compound & symmetry & case & experiment & theory & remark & ΔE$_{f}$ [eV per atom] \\
\hline
Pb$_{4}$CdSeS$_{2}$Te$_{2}$ & C2/m, no. 12 & - & - & PBEsol & - & -0.44 \\
tantalum sulfide Ta$_{5}$S$_{8}$ & C2/m, no. 12 & - & - & PBEsol & - & -1.06 \\
hafnium zirconium titanium nitride HfZr$_{4}$Ti$_{2}$N$_{7}$ & R3m, no. 160 & - & - & SOGGA11 & doubtful: it includes the strain energy of another functional's geometry & -1.79 \\
titanium rhodium tin germanide Ti$_{3}$Rh$_{6}$SnGe$_{2}$ & Immm, no. 71 & - & - & PET-OMAD-S (machine-learned potential) & - & -0.79 \\
Cu$_{2}$HgGeSe$_{2}$Te$_{2}$ & Fmm2, no. 42 & - & - & r2SCAN+SOC & doubtful: it includes the strain energy of another functional's geometry & -0.21 \\
Ga$_{2}$AlNP$_{2}$ & I$\bar{4}$m2, no. 119 & - & - & PBEsol & - & -0.33 \\
Ti$_{8}$C$_{4}$NO$_{3}$ & R$\bar{3}$m, no. 166 & - & - & PBEsol & - & -1.78 \\
InGa4Te7 & Pmn21 & - & - & PET-OMat-S (machine-learned potential) & - & -0.29 \\
barium strontium niobium oxide Ba$_{3}$SrNb$_{2}$O$_{9}$ & P$\bar{3}$m1, no. 164 & - & - & r2SCAN & - & -3.23 \\
Bi$_{2}$O$_{2}$Se (bismuth oxyselenide) & C2/c, no. 15 & - & Bi2O2Se (I4/mmm): formation enthalpy = -437.7 kJ/mol (298 K, temperature dependence of measured decomposition pressure) & WC & doubtful: it includes the strain energy of another functional's geometry & -0.89 \\
lanthanum cobalt platinum silicide La$_{2}$Co$_{7}$PtSi$_{2}$ & C2/m, no. 12 & - & - & LDA & doubtful: it includes the strain energy of another functional's geometry & -0.40 \\
HfTiPd4 & Cmmm & - & - & BEEF-vdW & - & -0.67 \\
Ta-Nb-Mo compound TaNb$_{2}$Mo$_{9}$ & Immm, no. 71 & - & - & r2SCAN+SOC & doubtful: it includes the strain energy of another functional's geometry & -0.10 \\
BiIn$_{2}$Sb$_{3}$Te$_{9}$ & Cm, no. 8 & sheet, 1 layer & - & BEEF-vdW & doubtful: it includes the strain energy of another functional's geometry & -0.12 \\
CaMgO4 & P21/c & - & - & PBEsol & - & -1.91 \\
platinum palladium silicide Pt$_{2}$PdSi$_{4}$ & R$\bar{3}$m, no. 166 & - & - & r2SCAN+SOC & doubtful: it includes the strain energy of another functional's geometry & -0.47 \\